Computed values

We ran PBEsol on antifluorite Li2S (Fm-3m) (+3% biaxial strain in the (110) plane) and found that its Hill shear modulus is 31.01 GPa, its VRH-averaged elastic modulus E is 71.84 GPa, its total energy per atom referenced to zero strain is 7.402 meV per atom, its half-trace of the in-plane stress tensor (compression negative) is 2.634 GPa and its Poisson's ratio (Hill) is 0.158.
We ran PET-OMAD-S (machine-learned potential) on ordered Ba0.25Sr0.75Cl2 (Pm-3m, cubic) and found that its Hill shear modulus is 13.11 GPa, its VRH-averaged elastic modulus E is 35.03 GPa, its highest phonon frequency at q = 0 for the cell used in the calculation is 205.2 1/cm, its SrCl2–BaCl2 mixing energy (Fm-3m endmembers as reference) is 5.759 meV per atom, its Poisson's ratio (Hill) is 0.336 and its longitudinal wave velocity of the polycrystalline aggregate is 4.003 km/s.
When full-Heusler LiIrGa2 (at a pressure of 12 GPa) is calculated with PET-OMAD-S (machine-learned potential), the Hill shear modulus is 39.35 GPa, the VRH-averaged elastic modulus E is 110.2 GPa, the elastic constant C11 is 194.5 GPa, the elastic constant C12 is 180.4 GPa, the elastic constant C44 is 99.86 GPa and the Poisson's ratio (Hill) is 0.401.
When CaGaSnH (P3m1, trigonal) is calculated with PBEsol, the Hill shear modulus is 32.88 GPa, the VRH-averaged elastic modulus E is 79.96 GPa, the elastic constant C11 is 118.7 GPa, the elastic constant C12 is 36.36 GPa and the elastic constant C13 is 20.84 GPa.
We ran SevenNet-0 (machine-learned potential) on WSiC2 (P-4m2) and found that its Hill shear modulus is 45.34 GPa, its VRH-averaged elastic modulus E is 127.9 GPa, its elastic constant C11 is 377.4 GPa, its elastic constant C12 is 124.1 GPa, its elastic constant C13 is 212.6 GPa and its elastic constant C33 is 284.6 GPa.
We ran PBEsol on A-lanthanum(III) oxide and found that its Hill shear modulus is 43.86 GPa, its VRH-averaged elastic modulus E is 117.7 GPa, its elastic constant C11 is 216.2 GPa, its elastic constant C12 is 130.9 GPa and its elastic constant C13 is 86.58 GPa.
When cubic strontium difluoride (at a pressure of 12 GPa) is calculated with PBEsol, the Hill shear modulus is 38.86 GPa, the VRH-averaged elastic modulus E is 105.7 GPa, the elastic constant C11 is 179.9 GPa, the elastic constant C12 is 98.30 GPa and the elastic constant C44 is 37.63 GPa. In experiments on SrF2 (Fm-3m) at ambient pressure, the Young's modulus is 89.1 GPa (300 K, Hill average of single-crystal elastic constants), the C12 is 44.6 GPa (single crystal, 298 K, adiabatic) and the C44 is 31.7 GPa (single crystal). In experiments on SrF2 (cubic, Fm-3m) at ambient pressure, the shear modulus is 35 GPa (293 K, polycrystal average from single-crystal data). In experiments on SrF2 (fluorite, Fm-3m) at ambient pressure, the C11 is 123.5 GPa (single crystal, 300 K, ultrasonic).
When MgLi2O2 (P-3m1) is calculated with MACE-MPA-0+D3(BJ) (machine-learned potential), the Hill shear modulus is 83.97 GPa, the VRH-averaged elastic modulus E is 202.9 GPa, the elastic constant C11 is 236.7 GPa, the elastic constant C12 is 73.66 GPa, the elastic constant C13 is 58.82 GPa and the elastic constant C33 is 194.0 GPa.
We ran PET-OMAD-S (machine-learned potential) on YPd2Sn (Fm-3m) and found that its Hill shear modulus is 27.09 GPa, its VRH-averaged elastic modulus E is 75.37 GPa, its elastic constant C11 is 142.7 GPa, its elastic constant C12 is 101.8 GPa, its elastic constant C44 is 32.73 GPa and its Poisson's ratio (Hill) is 0.391.
We ran PET-OMAD-S (machine-learned potential) on GaB3As4 (P-43m, cubic) and found that its Hill shear modulus is 76.15 GPa, its VRH-averaged elastic modulus E is 186.1 GPa, its highest phonon frequency at q = 0 for the cell used in the calculation is 646.2 1/cm, its GaAs–BAs mixing energy (F-43m endmembers as reference) is 164.0 meV per atom, its Poisson's ratio (Hill) is 0.222 and its Vickers hardness H_V from an empirical formula is 11.50 GPa.
When B2 ruthenium monosilicide is calculated with PBEsol, the Hill shear modulus is 124.3 GPa, the VRH-averaged elastic modulus E is 324.9 GPa, the elastic constant C11 is 547.0 GPa, the elastic constant C12 is 146.6 GPa, the elastic constant C44 is 89.47 GPa and the Poisson's ratio (Hill) is 0.307.
We ran PET-OMAD-S (machine-learned potential) on cubic gallium(III) arsenide and found that its Hill shear modulus is 37.52 GPa, its VRH-averaged elastic modulus E is 94.09 GPa, its elastic constant C11 is 97.15 GPa, its elastic constant C12 is 46.95 GPa, its elastic constant C44 is 49.13 GPa and its Poisson's ratio (Hill) is 0.254. Experimentally, it has a shear modulus of 46.6 GPa, a Young's modulus of 120 GPa (zincblende), a C11 of 117.6 GPa (single crystal), a C12 of 53.72 GPa (zincblende, single crystal, 298 K, adiabatic), a C44 of 59.4 GPa (at room temperature, on a single crystal) and a Poisson's ratio of 0.24.
When wurtzite zinc(II) sulfide is calculated with PBEsol, the Hill shear modulus is 33.78 GPa, the VRH-averaged elastic modulus E is 88.65 GPa, the elastic constant C11 is 126.4 GPa, the elastic constant C12 is 59.89 GPa and the elastic constant C13 is 46.74 GPa. Experiment gives it a shear modulus of 33.3 GPa (single crystal), a Young's modulus of 87.3 GPa (single crystal), a C11 of 124 GPa (wurtzite (2H), single crystal, 298 K), a C12 of 60 GPa (wurtzite (2H), single crystal, 298 K) and a C13 of 50.9 GPa.
We ran PBEsol on AuCu2In (P-3m1, trigonal) and found that its Hill shear modulus is 25.78 GPa, its VRH-averaged elastic modulus E is 72.00 GPa, its elastic constant C11 is 127.1 GPa, its elastic constant C12 is 99.76 GPa, its elastic constant C13 is 105.0 GPa and its elastic constant C33 is 198.3 GPa.
We ran PBEsol on wolfram (Im-3m, cubic) and found that its Hill shear modulus is 154.7 GPa, its VRH-averaged elastic modulus E is 400.8 GPa, its elastic constant C11 is 546.4 GPa, its elastic constant C12 is 216.0 GPa, its elastic constant C44 is 148.1 GPa and its highest phonon frequency at q = 0 for the cell used in the calculation is 181.4 1/cm. In experiments on W (Im-3m), the shear modulus is 150 GPa, the Young's modulus is 410 GPa (bcc), the C11 is 523 GPa (single crystal, 293 K), the C12 is 198 GPa (bcc) and the C44 is 160.8 GPa (295 K, ultrasonic interferometry).
When V3MoAl2N2 (P3m1, trigonal) is calculated with MACE-MPA-0 (machine-learned potential), the Hill shear modulus is 94.06 GPa, the VRH-averaged elastic modulus E is 245.7 GPa, the elastic constant C11 is 312.7 GPa, the elastic constant C12 is 124.0 GPa, the elastic constant C13 is 174.2 GPa and the elastic constant C33 is 348.0 GPa.